| crystal | space group | system | method | result | experiment |
|---|---|---|---|---|---|
| monoclinic manganese oxyhydroxide (MnO(OH)) | Cm, monoclinic | - | r2SCAN | largest atomic moment 3.21 μB; magnetisation 0.00 T; lead of parallel spins over the best other order -56 meV per magnetic atom | - |
| LiNi3 | Pm-3m | - | r2SCAN | formation energy 0.1 eV per atom | - |
| Ag3AsCl6 | P21 | - | r2SCAN | volume 25 Å³ per atom | - |
| orthorhombic TiGeSi | Cmcm, orthorhombic | - | r2SCAN+rVV10 | density 5.48 g/cm³; energy above competing phases 36 meV/atom; cohesive energy 5.11 eV/atom; states at Fermi level 0.23 per eV per atom | - |
| tetragonal strontium iron niobate (Sr$_2$FeNbO$_6$) | P4/mbm, tetragonal | - | r2SCAN+U | largest atomic moment 3.90 μB; magnetisation 0.00 T; lead of parallel spins over the best other order -220 meV per magnetic atom | - |
| rhombohedral ZrY$_2$C$_2$Cl$_2$ | R$\bar{3}$m, rhombohedral | - | PBE | formation energy -1.3 eV per atom | - |
| rhombohedral K$_6$Cs$_6$As$_2$Te$_3$ | R$\bar{3}$m, rhombohedral | - | PBE | computed least direct gap 0.51 eV | - |
| vacancy-ordered double perovskite rubidium hexabromoplatinate | Fm$\bar{3}$m, cubic | - | HSEsol | formation energy -1.2 eV per atom | - |
| orthorhombic TiHfSc | Pmmn, orthorhombic | - | r2SCAN | volume 21 Å³ per atom | - |
| trigonal FeBa$_2$SbO$_6$ | P$\bar{3}$m1, trigonal | - | r2SCAN | magnetic moment 0.0 μB per atom | - |
| cubic protactinium monoxide (PaO) | Fm$\bar{3}$m, cubic | spin-unpolarized | r2SCAN | volume 15 Å³ per atom | PaO (Fm-3m): volume = 14.91 Å³/atom (diffraction) |
| rhombohedral CoLa$_2$LiO$_6$ | R$\bar{3}$, rhombohedral | - | r2SCAN+U | formation energy -2.6 eV per atom | - |
| monoclinic nickel orthotellurate (Ni$_3$TeO$_6$) | Pc, monoclinic | - | r2SCAN | bulk modulus 188 GPa | - |
| CsCaBi | P-62m | - | HSEsol | density 5.08 g/cm³; energy above competing phases 236 meV/atom | - |
| orthorhombic AlMgSi | Pnma, orthorhombic | - | r2SCAN | volume 18 Å³ per atom | - |
| rutile nickel(II) fluoride | - | - | PBE | volume 11 Å³ per atom | volume = 11.11 Å³/atom (diffraction) |
| RaCu2S2 | I4/mmm | - | r2SCAN | formation energy -1.1 eV per atom | - |
| orthorhombic GaCo$_2$Mn$_5$ | Pmn2$_1$, orthorhombic | - | r2SCAN | formation energy -0.1 eV per atom | - |
| tetragonal Mn$_4$As$_2$Te | I$\bar{4}$m2, tetragonal | - | r2SCAN+rVV10 | largest atomic moment 4.23 μB; magnetisation 0.00 T; lead of parallel spins over the best other order -333 meV per magnetic atom | - |
| monoclinic Hf$_{11}$Ge$_5$O$_{32}$ | P2, monoclinic | - | HSE06 | formation energy -3.0 eV per atom | - |
| Rb3TbS3 | C2/m | - | r2SCAN | volume 37 Å³ per atom | - |
| cubic AgMgAs | F$\bar{4}$3m, cubic | - | r2SCAN | volume 20 Å³ per atom | volume = 20.25 Å³/atom (diffraction) |
| orthorhombic Al$_5$Na$_5$K$_{10}$H$_{26}$ | Imm2, orthorhombic | - | r2SCAN | formation energy -0.3 eV per atom | - |
| orthorhombic AlCoSb$_2$Se$_6$ | Pmc2$_1$, orthorhombic | - | r2SCAN+rVV10 | volume 23 Å³ per atom | - |